A neutral H interstitial in antifluorite Na2Se (Fm-3m) (24-atom cell) was studied in RS-DDH, where its computed largest energy gap near the Fermi level equals 2.142 eV, its computed E_gap (HOMO-LUMO) equals 2.142 eV, its net spin magnetisation per cell equals 1 Bohr magnetons and its max. atomic spin moment m_s equals 0.222 Bohr magnetons.

Within r2SCAN+rVV10, a neutral W-on-Ta antisite (6-fold site) in TaWS3Te (No. 1) (relative to the pure elements, supercell of 24 atoms) is found to have a formation energy E_f of 0.99 eV.

The (100) surface of CdZnSSe (Pmn21) (4.0 Å film) was studied in r2SCAN+D4, where its specific surface energy equals 0.43 J m-2.

Within r2SCAN meta-GGA, Ge6TeSe5 (010) (No. 8) (17.8 Å thick) is found to have a computed E_g^dir of 0.817 eV.

Within DFT (PBEsol), Al2B4AsP3Sb2 (Cm) (remark: doubtful) is found to have a m_e* of 0.44 m₀.

Within r2SCAN+rVV10, Ca2RuSi2 (C2/m) (remark: doubtful: it includes the strain energy of another functional's geometry) is found to have an E_f of -0.62 eV/atom.

Experiment gives MoTe2 (P63/mmc) a volume of 24.96 Å³/atom (diffraction). Within r2SCAN+rVV10, 3R-MoTe2 (R3m) is found to have an atomic volume of 25.9 Å³ per atom.

Within DFT-LDA, Ca6SbP5 (No. 157) is found to have an E_f of -1.10 eV/atom.

Within r2SCAN meta-GGA, Au3In2Bi (010) (No. 63) (11.5 Å thick) is found to have a density of states N(E) averaged over approximately E_F ± 0.2 eV of 0.357 states/eV per atom.

Within TASK, MgCdS2 (010) (No. 26) (14.1 Å thick) is found to have a conduction band minimum below the vacuum level of 2.84 eV.

Within HLE17, MgHgPb2S2Se2 (No. 10) is found to have a m_e* of 0.16 m₀.

In experiments on undoped CaSnO3 (R-3), the band gap is 4.4 eV (powder, optical absorption). Lu at the Ca position in ilmenite-type calcium metastannate (1 out of 8) was studied in HSE06 hybrid DFT, where its computed largest energy gap near the Fermi level equals 4.374 eV and its computed E_gap (HOMO-LUMO) equals 0.000 eV.

The (110) surface of Rh5NiAl4 (P4/mmm) (8.4 Å film) was studied in r2SCAN meta-GGA, where its density of states N(E) averaged over approximately E_F ± 0.2 eV equals 0.502 states/eV per atom, its near-E_F spin polarization equals -14.39 % and its max. atomic spin moment m_s equals 1.127 Bohr magnetons.

Within HSE06 hybrid DFT, MoPt5Cu4 (110) (No. 123) (3.9 Å thick) is found to have a computed band-gap energy of 0.00 eV.

Mn substituting for Ti (site 2 of 2) in Ti3CrN4 (Pmmm) (1 in 12) was studied in r2SCAN+rVV10, where its energy of substitution equals 2.51 eV.

A neutral Zr-site vacancy (13-fold site) in Zr6RhAs2 (No. 157) (relative to the pure elements, supercell of 27 atoms) was studied in optB88-vdW (remark: doubtful: it includes the strain energy of another functional's geometry), where its formation energy E_f equals 2.67 eV.

Within PET-OMat-S (machine-learned potential), Sc6Sb2P (No. 189) is found to have a Hill-averaged shear modulus G_H of 50.10 GPa, a polycrystalline Young's modulus (Hill) of 124.7 GPa, an elastic stiffness c11 of 146.1 GPa, an elastic stiffness c12 of 52.87 GPa, an elastic stiffness c13 of 52.62 GPa and an elastic stiffness c33 of 126.3 GPa.

BaAgZn2 (11-20) (No. 166) (6.7 Å thick) was studied in DFT (PBEsol), where its vacuum work function equals 3.16 eV.

A (100)-oriented film of CaSn4Se6 (thickness: approx. 9 Å, indexing: ordered cell, substitution: S for outermost Se) was studied in r2SCAN meta-GGA, where its density of states N(E) averaged over approximately E_F ± 0.2 eV equals 0.403 states/eV per atom.

Cr8Ru5 (10-11) (No. 166) (11.8 Å thick) was studied in mBEEF, where its vacuum work function equals 4.42 eV.

In3TeSeS (No. 156) was studied in HSEsol, where its computed largest energy gap near the Fermi level equals 0.848 eV and its computed E_gap (HOMO-LUMO) equals 0.848 eV.

A neutral Se-site vacancy in CrAsSe (No. 29) (relative to the pure elements, supercell of 24 atoms) was studied in MS0 (remark: doubtful: it includes the strain energy of another functional's geometry), where its formation energy E_f equals 3.17 eV.

Ni2PtF8 (001) (No. 12) (4.2 Å thick) was studied in GAM (remark: not the ground state), where its ionization potential equals 6.84 eV.

PtPd5GeSi2 (010) (No. 38) (11.2 Å thick) was studied in r2SCAN+SOC, where its vacuum work function equals 4.61 eV.

Au2Al (010) (No. 36) (8.8 Å thick) was studied in r2SCAN meta-GGA, where its specific surface energy equals 1.15 J m-2.

Within MGGAC, Y5Si3 (P63/mcm) is found to have a density of states N(E) averaged over approximately E_F ± 0.4 eV of 0.471 states/eV per atom.

Within DFT (PBEsol), a neutral Si vacancy in Sr2IrCoSi2 (P-4m2) (24-atom cell) is found to have a density of states N(E) averaged over approximately E_F ± 0.4 eV of 0.674 states/eV per atom.

Within r2SCAN meta-GGA, VNiGa2 (No. 123) is found to have a length of lattice vector a of 2.722 Å, a cell parameter along the c axis of 6.935 Å, a ρ of 8.052 g/cm^3, an average distance from each atom to its closest neighbor of 2.541 Å and a minimum atomic pair distance r_min of 2.489 Å.

Within HSE03+SOC, Hf2CN (100) (No. 129) (8.0 Å thick) is found to have a vacuum work function of 3.00 eV.

Within SOGGA, Cr5Ir (110) (No. 123) (4.0 Å thick) (remark: doubtful: it includes the strain energy of another functional's geometry) is found to have a specific surface energy of 3.36 J m-2.

Within r2SCAN meta-GGA, H at the N position (next to 2 Mg and 4 Zr) in MgZr4N5 (No. 87) (1 out of 15) is found to have a density of states N(E) averaged over approximately E_F ± 0.4 eV of 0.240 states/eV per atom.

Within rVV10, I at the Se position in Mo2S2SeTe (No. 187) (1 out of 6) is found to have an energy of substitution of 1.33 eV.